Calculated properties

According to r2SCAN+D3(BJ)-ATM, the (110) face of Rb2Cd2SSe2 (C2/m) (8.1 Å film) has a surface energy γ of 0.4 J/m^2. According to r2SCAN, Y5SiSe4 (I4/m) has an atomic volume of 24 Å³ per atom. According to optB88-vdW, neutral V_Ge (next to 3 Pd) in La2PdCuGe2 (P-6m2) (24-atom cell, from the pure elements) (remark: doubtful: it includes the strain energy of another functional's geometry) has an energy of formation of 2.0 eV. At the optB88-vdW level, the (11-20) face of ZnMoN2 (P63mc) (5.8 Å film) shows a WF of 4.2 eV. At the r2SCAN level, the (11-20) surface of LaNiGe (P63/mmc) (6.2 Å film) shows a theoretical energy band gap of 0.0 eV. According to MACE-MPA-0 (machine-learned potential), V2GeO6 (C2/m) has a lowest optical phonon frequency at Γ (imaginary shown as negative) of -169.9 1/cm. According to BEEF-vdW, the (110) face of FeBi2F8 (C2/m) (11.5 Å film) has an EA of 4.2 eV. At the HISS level, a (010) surface slab of Sc2PtPdGa4 (about 8 Å thick (on the ordered crystal's own axes), with In for the outermost Ga) (remark: doubtful) shows a WF of 4.5 eV. According to PBEsol, the (110) face of Ta5WMo4 (P4/mmm) (6.8 Å film) (remark: doubtful) has an electronic DOS in a window of about ±0.2 eV centered on the Fermi energy of 1.012 states/eV per atom. According to PBEsol, Zr_Cu in chalcopyrite copper indium sulfide (1 in 8) (remark: doubtful) has a ΔE_sub of 0.6 eV. According to HSE06, antiperovskite Co3PdN (remark: doubtful: the cells may be in different spin or electronic states, so their differences needn't come from the stated change) has a largest on-site spin moment of 2.002 μB. As measured, Co3PdN (Pm-3m) has an ordered moment of 1.2 μB (film, for Co, magnetometry). According to r2SCAN, Fe_Co (3-fold site) in Co2AgAl4 (R3m) (1 in 8) has an electronic DOS in a window of about ±0.4 eV centered on the Fermi energy of 0.486 states/eV per atom, a spin polarization near the Fermi level of -35.47 %, a cell spin magnetic moment of 10.26 μB and a largest on-site spin moment of 2.904 μB. According to HSE06, neutral V_O (site 1 of 3) in La6NO5 (C2/m) (36-atom cell) has an electronic DOS in a window of about ±0.4 eV centered on the Fermi energy of 0.352 states/eV per atom. At the HSE06 level, Nb2Mo2O9N (P1) (middle pair) (remark: doubtful: it includes the strain energy of another functional's geometry) shows an energy of the pair relative to the two isolated defects of -0.798 eV. According to MACE-MPA-0+D3(BJ) (machine-learned potential), LaBrI2 (Cmcm) has an atomic volume of 37 Å³ per atom. According to PET-OMat-S+D3(BJ) (machine-learned potential), HfZr4Se10 (C2/m) (remark: without LO-TO splitting) has a top zone-centre optical mode of 255 1/cm. According to vdW-DF2, a sheet of NbSn2PtS8 (P2/m) (2 layers) (remark: doubtful) has a WF of 6.1 eV. At the LDA level, the (100) face of Rb4IrO4 (I4/m) (8.2 Å film) (remark: not the ground state; doubtful: it includes the strain energy of another functional's geometry) shows a surface energy γ of 0.7 J/m^2. According to HSE06, the (100) surface of BaRhIrSn2 (P4/nmm) (4.6 Å film) has a theoretical energy band gap of 0.0 eV. According to r2SCAN, Cu2ZnSiSSe3 (Cm) has a conduction-band effective mass of 0.15 m0. According to r2SCAN, a neutral N vacancy (site 4 of 5) in GaAl5N5P (Cm) (36-atom cell) has an average outward relaxation of the first-neighbor shell around the defect of 0.048 angstrom and a largest host-atom relaxation distance of 0.153 angstrom. According to LDA, a (11-20) film of Zr4CSb2As (about 7 Å thick) has an electronic DOS in a window of about ±0.2 eV centered on the Fermi energy of 0.630 states/eV per atom. At the PBEsol level, Sc3AuAl2 (P4/mmm) shows a compression modulus of 91 GPa. At the r2SCAN level, a neutral Se vacancy in Cu2ZnSiSe2Te2 (Fmm2) (32-atom cell, from the pure elements) (remark: doubtful: it includes the strain energy of another functional's geometry) shows an energy of formation of 2.7 eV. At the PET-OMat-S (machine-learned potential) level, the (0001) surface of Rh2Au3Zn4 (P-3m1) (8.2 Å film) shows a surface energy γ of 0.9 J/m^2. At the HSE06 level, Al_Zn (site 1 of 3) in CdZn3Se4 (Cm) (1 in 12) (remark: doubtful: it includes the strain energy of another functional's geometry) shows a ΔE_sub of 1.2 eV. At the PBEsol level, Co_Cu in SrCu2O3 (Cmmm) (12.5% Co) (remark: doubtful: the cell isn't fully relaxed) shows an electronic DOS in a window of about ±0.4 eV centered on the Fermi energy of 0.411 states/eV per atom, a spin polarization near the Fermi level of -35.20 %, a cell spin magnetic moment of 2.155 μB and a largest on-site spin moment of 1.458 μB. According to rev-vdW-DF2, neutral V_Ir in IrNiSe4 (C2/m) (36-atom cell) has an electronic DOS in a window of about ±0.4 eV centered on the Fermi energy of 0.471 states/eV per atom. At the BEEF-vdW level, Cl_O in Y3O (R-3c) (1 in 8) shows an electronic DOS in a window of about ±0.4 eV centered on the Fermi energy of 1.099 states/eV per atom. At the PET-MAD-S 1.6 (machine-learned potential) level, Ca3AuIn3SiGe (P-6) shows a compression modulus of 56 GPa. According to PBEsol, a neutral Ag vacancy (next to 9 Ag and 3 Cu) in Ag4Cu3 (R-3m) (28-atom cell) has an electronic DOS in a window of about ±0.4 eV centered on the Fermi energy of 0.284 states/eV per atom. According to PBEsol, neutral V_Ga in InGaAl2N4 (I-4) (32-atom cell) has a theoretical largest E_g near the Fermi energy of 1.030 eV and a theoretical energy of the lowest unoccupied state relative to the highest occupied state of 0.000 eV.